Simulation summary

[MACE-MPA-0 (machine-learned potential)] OPb3Sn (Pm-3m): bulk modulus = 64 GPa
[PET-MAD-S 1.6 (machine-learned potential)] PbCdS2 (R-3m), on the lattice of PbCdSe2 (remark: without LO-TO splitting): highest zone-center phonon = 220 cm-1
[DFT-PBEsol] BST50 (P4/mmm), +1.2% biaxial strain in the (100) plane: lattice constant c = 7.960 Å, density = 5.590 g/cm³, mean distance to the nearest neighbour = 2.131 Å, shortest distance from Ti to its first shell of neighbours = 1.953 Å, longest distance from Ti to its first shell of neighbours = 2.027 Å, strain normal to the (100) plane = -0.753 %
[PET-MAD-S 1.6 (machine-learned potential)] FeLiP (P4/nmm), -1.5% uniaxial strain along [001] (remark: without LO-TO splitting): highest zone-center phonon = 416 cm-1
[DFT-PBE] Ag3Br2Cl (P-3m1): formation energy = -0.40 eV/atom
[MEAM (force field)] Co4Fe9Mn3 (Pmmm), -0.75% uniaxial strain along [001]: volume = 11.7 Å³/atom
[PET-OMat-S (machine-learned potential)] In2AuSb3 (P-3m1): volume = 27.4 Å³/atom
[DFT-PBE] SiO2 (P213): volume = 15.8 Å³/atom [lab value: volume = 15.29 Å³/atom (diffraction)]
[r²SCAN+rVV10] NbTiS4 (P-6m2): volume = 19.6 Å³/atom
[PET-OMAD-S (machine-learned potential)] AsInPSb (Pmm2) (remark: without LO-TO splitting): highest zone-center phonon = 180 cm-1
[PBE+D3(BJ)] InTe (C2/m), at 1.5 GPa: density = 7.041 g/cm³, mean distance to the nearest neighbour = 2.892 Å, shortest distance from In to another atom = 2.879 Å [lab value: InTe (I4/mcm) at ambient pressure: density = 6.29 g/cm³ (298 K)]
[DFT-PBEsol] rock salt vanadium carbide: volume = 8.8 Å³/atom [lab value: volume = 9.14 Å³/atom (diffraction)]
[rev-vdW-DF2] iron(II) iodide (P-3m1), -4.5% biaxial strain in the (0001) plane (remark: doubtful: the average over energy may be far from the value at the Fermi level itself, and can even change the other way): density of states within about 0.4 eV of the Fermi level = 1.074 states/eV per atom
[DFT-PBE] Si4Ti3Zr (Pm) (remark: doubtful: it includes the strain energy of another functional's geometry): formation energy = -0.79 eV/atom
[HSE06@PBE] As3Cs5Sr2 (I4/mmm), -0.75% biaxial strain in the (100) plane: calculated smallest direct gap = 0.726 eV
[revPBE] BaNbO6SrTi (P4mm), -2.4% biaxial strain in the (001) plane: density of states within about 0.2 eV of the Fermi level = 0.189 states/eV per atom
[DFT-PBE] PbVH8 (Amm2) (remark: not the ground state): formation energy = 0.36 eV/atom
[DFT-PBEsol] Cs2F6MnNa (Fm-3m): magnetic moment = 0.40 μB/atom
[PET-MAD-S 1.6 (machine-learned potential)] Ag2GeMgS4 (I-4): volume = 22.4 Å³/atom
[DFT-PBEsol] Ca3NSb (Pm-3m) (remark: without LO-TO splitting): highest zone-center phonon = 317 cm-1
[MACE-MPA-0+D3(BJ) (machine-learned potential)] Lu3NbO7 (Cmcm): bulk modulus = 165 GPa
[PW91] L11 CuPt (R-3m): mean Fermi velocity = 7.646 10⁵ m/s
[SevenNet-0 (machine-learned potential)] HfTiO4 (P-421m): formation energy = -3.30 eV/atom [lab value: HfTiO4 (orthorhombic alpha-PbO2 type, disordered, Pbcn): formation enthalpy = -2034 kJ/mol (powder, 298 K, oxide-melt solution calorimetry with tabulated oxide enthalpies)]
[HSE06@PBE] α-gallium phosphate, -2.4% biaxial strain in the (0001) plane: calculated smallest direct gap = 6.504 eV [lab value: unstrained GaPO4 (P3121): band gap = 7.1 eV]
[PET-MAD-S 1.6 (machine-learned potential)] cubic BTO (Pm-3m), +0.5% uniaxial strain along [110]: energy relative to the unstrained cell = 0.287 meV/atom, uniaxial stress, positive in tension = 1.429 GPa
[DFT (LDA)] TiCl3, sheet: magnetic moment = 0.25 μB/atom
[PBE+D3(BJ)] S4VW (P-6m2): volume = 17.0 Å³/atom
[DFT-PBE] CdGeS2 (I4/mcm), +2.4% biaxial strain in the (001) plane: density of states at the Fermi level = 0.364 states/eV per atom
[DFT-PBE] Na3LiS4 (P-6m2), -3% uniaxial strain along [0001]: volume = 20.9 Å³/atom
[PET-MAD-S 1.6+D3(BJ) (machine-learned potential)] Ga2In2Se3Te (P3m1), -0.8% biaxial strain in the (0001) plane: energy relative to the unstrained cell = 1.085 meV/atom, mean in-plane stress, positive in tension = -0.764 GPa
[DFT-PBEsol] C2SiTi (P3m1), -1.5% biaxial strain in the (11-20) plane (remark: doubtful: the k-points may have missed a band edge, or a crossing of bands): electron effective mass = 0.84 m_e
[DFT-PBE] AlGa4P5 (I-4m2): elastic constant C13 = 54.32 GPa, elastic constant C33 = 125.1 GPa, elastic constant C44 = 63.41 GPa, Poisson's ratio (Hill average) = 0.234, Vickers hardness (empirical estimate) = 7.598 GPa, longitudinal speed of sound in a polycrystal = 6.292 km/s